DFT results

TiIr3B (Pm-3m) | r2SCAN, for the best-conducting or the mean polarisation | energy of the lowest-lying plasmon mode for the most conducting or the mean polarization 11.08 eV
PaIr₂B₂C (I4/mmm) | r²SCAN | cell volume per atom 12.5 Å3/atom
InNbO3 (R-3) | r2SCAN+rVV10 | average electron effective mass 2.12 m_e
AgIBr (P-1), wavelength: 700, thickness: 10 | r2SCAN, for the best-conducting or the mean polarisation | energy of the lowest-lying plasmon mode for the most conducting or the mean polarization 3.10 eV
beta-LiAsSe₂ | HSE | cell volume per atom 22.7 Å3/atom; vs measured: volume 21.74 Å³/atom (100 K, diffraction)
Ca₃GeSe₄ (R3m) | r2SCAN+rVV10 | max(⟨me*⟩, ⟨mh*⟩) 0.25 m_e
CaPO3 (C2/m) | r²SCAN | enthalpy of formation -2.89 eV per atom
3R-LaCuO₂ | r²SCAN | enthalpy of formation -2.50 eV per atom